Calculated properties

formula & symmetry & case & theory & result & experiment \\
\hline
PtGeTe & Pmn2$_1$, no. 31 & - & DFT (r2SCAN) & E$_f$ -0.46 eV/atom & - \\
Pb4Se2STe & Cm & +2% uniaxial strain along [001], other dimensions held & GFN1-xTB (tight binding) & E$_{strained}$ − E$_{unstrained}$ 4.395 meV/atom; uniaxial normal stress (compression negative) 1.651 GPa & - \\
Co$_2$AlSi & Fm-3m, no. 225 & ε$_{biax}$ = +1.6% in the (110) plane, all other strains zero & DFT (r2SCAN) & total magnetic moment per atom 0.32 μB per atom & - \\
Ga$_2$BP$_3$ & Cmc2$_1$, no. 36 & +1.5% strain along the [010] axis, no transverse cell relaxation & rSCAN & calculated smallest valence-to-conduction band gap at the same k-point 1.620 eV & - \\
W2RuNi & P4/mmm & - & hybrid DFT (HSE06) & calculated band gap 0.00 eV & - \\
TiNi$_5$ & Cmmm, no. 65 & -2% uniaxial deformation along [001] & MEAM (force field) & lowest ω$_{opt}$(Γ) (< 0 if imaginary) 133.6 cm-1 & - \\
Ge$_3$S$_3$SeTe$_2$ & P31m, no. 157 & - & r2SCAN+D3(BJ) & lowest ω$_{opt}$(Γ) (< 0 if imaginary) 57.24 cm-1 & - \\
Ti2TaGeSi5 & C2 & - & r2SCAN+SOC & E$_f$ -0.47 eV/atom & - \\
Mo$_2$TiC$_3$ & I4/mmm, no. 139 & - & DFT (LDA) & electronic density of states near the Fermi level (within about 0.2 eV) 0.461 states/eV per atom & - \\
In$_2$GaBSb$_2$As$_2$ & Pmm2, no. 25 & - & PET-OMAD-S (machine-learned potential) & lowest ω$_{opt}$(Γ) (< 0 if imaginary) 45.11 cm-1 & - \\
Pb$_3$GeSi$_{10}$ & R3m, no. 160 & using the Sn$_3$GeSi$_{10}$ cell parameters & DFT (r2SCAN) & average nearest-neighbor distance ⟨d$_{NN}$⟩ 2.386 Å; average Pb-site bond length (4 nearest neighbors) 2.613 Å & - \\
orthorhombic ruthenium diboride & - & ε$_{biax}$ = +0.5% in the (100) plane & DFT (r2SCAN) & unit-cell parameter a 2.858 Å; unit cell dimension b 4.666 Å; c-axis length 4.059 Å; mass density 7.528 g/cm3; average nearest-neighbor distance ⟨d$_{NN}$⟩ 1.934 Å; minimum first-shell coordination distance d$_{min}$ of B 1.820 Å & RuB2 (orthorhombic, Pmmn): a = 4.646, b = 2.866, c = 4.046 Å (powder XRD, on the paper's own axes); unstrained RuB2 (Pmmn): density 7.567 g/cm³ (X-ray) \\